We ran hybrid DFT (HSE06) on NaInAs (C2/m) (+1% biaxial strain in the (001) plane) and found that its calculated band gap is 0.00 eV.
We ran DFT (LDA) on orthorhombic Ca$_{3}$SiO (Imma, #74) (uniaxially strained by -1% along [100]) and found that its volume is 19.4 Å³/atom. As measured, unstrained Ca3SiO (Pnma) has a volume of 20.98 Å³/atom (diffraction).
When orthorhombic LaPdPb$_{2}$ (Cmcm, #63) is calculated with BEEF-vdW (remark: doubtful: it includes the strain energy of another functional's geometry), the energy of formation is -0.43 eV/atom.
When cubic LaNbCo$_{4}$ (F$\bar{4}$3m, #216) is calculated with TM, the energy of formation is 0.14 eV/atom.
When Ga2TeSe (Ima2) (+1.5% biaxial strain in the (001) plane) is calculated with hybrid DFT (HSE06), the calculated smallest direct gap is 0.568 eV, the energy relative to the unstrained cell is 2.088 meV/atom and the mean in-plane stress, positive in tension is 0.710 GPa. In experiments on GaTe0.5Se0.5 (alloy, monoclinic, C2/m), the band gap is 1.8 eV (nanostructure, photoluminescence).
When hexagonal Ti$_{2}$Sb (P6$_{3}$/mmc, #194) is calculated with HSE03, the bulk modulus is 126 GPa.
We ran DFT (LDA) on tetragonal CsRbK$_{2}$Sr$_{4}$Bi$_{4}$ (I4mm, #107) (biaxial ε$_{∥}$ = +0.8%, (001) plane) and found that its calculated smallest direct gap is 0.556 eV.
When hexagonal ScAgGa (P$\bar{6}$m2, #187) is calculated with DFT (r2SCAN), the lattice constant a is 4.479 Å, the lattice constant c is 3.179 Å, the density is 6.692 g/cm³ and the mean distance to the nearest neighbour is 2.736 Å.
When monoclinic TiMn$_{2}$S$_{6}$ (C2/m, #12) is calculated with rev-vdW-DF2, the density of states within about 0.2 eV of the Fermi level is 0.339 states/eV per atom, the spin polarisation near the Fermi level is -23.49 % and the largest spin moment on one atom is 2.639 μB.
We ran rev-vdW-DF2 on SrBi2S4 (R3m) (R3m order with 10% unlike pairs) and found that its volume is 26.0 Å³/atom.
When orthorhombic ZrTaAu$_{8}$ (Cmmm, #65) is calculated with r²SCAN-L, the density of states within about 0.2 eV of the Fermi level is 0.491 states/eV per atom.
We ran DFT (LDA) on tetragonal ordered Al$_{0.5}$Ga$_{0.5}$Ni$_{3}$ (P4/mmm, #123) (remark: doubtful: it includes the strain energy of another functional's geometry) and found that its energy of formation is -0.39 eV/atom.
When rhombohedral diantimony tritelluride (R$\bar{3}$m, #166) is calculated with r²SCANh, the calculated smallest direct gap is 0.497 eV.
When tetragonal Be$_{4}$HgTe$_{5}$ (I$\bar{4}$m2, #119) is calculated with GFN1-xTB (tight binding), the elastic constant C44 is 55.88 GPa, the Poisson's ratio (Hill average) is 0.254, the longitudinal speed of sound in a polycrystal is 4.754 km/s, the transverse speed of sound in a polycrystal is 2.729 km/s and the elastic Debye temperature is 315.9 K.
We ran MACE-MPA-0 (machine-learned potential) on monoclinic PbH$_{4}$O$_{2}$Br$_{2}$ (C2/m, #12) (remark: doubtful: it relaxed to a cell whose proportions differ from the given one's by over 8%; without LO-TO splitting) and found that its top optical phonon is 3493 cm-1.
When tetragonal LaV$_{2}$Si$_{2}$C (P4/mmm, #123) is calculated with DFT (r2SCAN), the lattice constant a is 4.075 Å, the lattice constant c is 5.582 Å, the density is 5.534 g/cm³, the mean distance to the nearest neighbour is 2.327 Å, the shortest distance from La to its first shell of neighbours is 2.791 Å and the longest distance from La to its first shell of neighbours is 3.456 Å.
We ran DFT (LDA) on hexagonal Mn (elemental manganese) (P6$_{3}$/mmc, #194) (under 5 GPa) and found that its density of states within about 0.2 eV of the Fermi level is 1.333 states/eV per atom.
We ran DFT (r2SCAN) on TaMn2Ga (P4/mmm) (+3.6% biaxial strain in the (001) plane) (remark: doubtful: the cells may be in different spin or electronic states, so their differences needn't come from the stated change) and found that its net moment is 1.04 μB/atom.
We ran PET-OMat-S (machine-learned potential) on Nb6NiBi2 (P-62m) (remark: without LO-TO splitting) and found that its top optical phonon is 246 cm-1.
We ran DFT (LDA) on tetragonal Fe$_{2}$PtAlC (P4/mmm, #123) (remark: doubtful) and found that its elastic constant C44 is 47.14 GPa, its magnetocrystalline anisotropy (positive for an easy axis) is -0.277 meV/atom, its magnetocrystalline anisotropy per volume (positive for an easy axis) is -4.002 MJ/m³, its orbital moment of the most magnetic element is -0.012 μB, its Poisson's ratio (Hill average) is 0.341 and its longitudinal speed of sound in a polycrystal is 5.901 km/s.
When rhombohedral ordered Cd$_{0.25}$Mg$_{0.75}$O (R$\bar{3}$m, #166) is calculated with SevenNet-l3i5 (machine-learned potential), the elastic constant C44 is 66.64 GPa, the Poisson's ratio (Hill average) is 0.274, the longitudinal speed of sound in a polycrystal is 7.160 km/s, the transverse speed of sound in a polycrystal is 3.993 km/s and the elastic Debye temperature is 602.4 K.
When tetragonal GeSe$_{2}$ (germanium(IV) selenide) (I$\bar{4}$2d, #122) (under 4 GPa) is calculated with DFT (r2SCAN), the calculated band gap is 1.35 eV. Experimentally, GeSe2 (amorphous, glass) at ambient pressure has an optical gap of 2.24 eV (approximate).
We ran DFT (r2SCAN) on cubic SrNbF$_{6}$ (Fm$\bar{3}$m, #225) and found that its lattice constant a is 8.787 Å, its density is 2.883 g/cm³, its mean distance to the nearest neighbour is 2.035 Å, its shortest distance from F to its first shell of neighbours is 1.981 Å and its longest distance from F to its first shell of neighbours is 1.981 Å.
We ran DFT (r2SCAN) on monoclinic Sr$_{3}$N$_{2}$ (tristrontium dinitride) (C2/m, #12) (uniaxially strained by -1.5% along [100]) and found that its calculated band gap is 1.21 eV.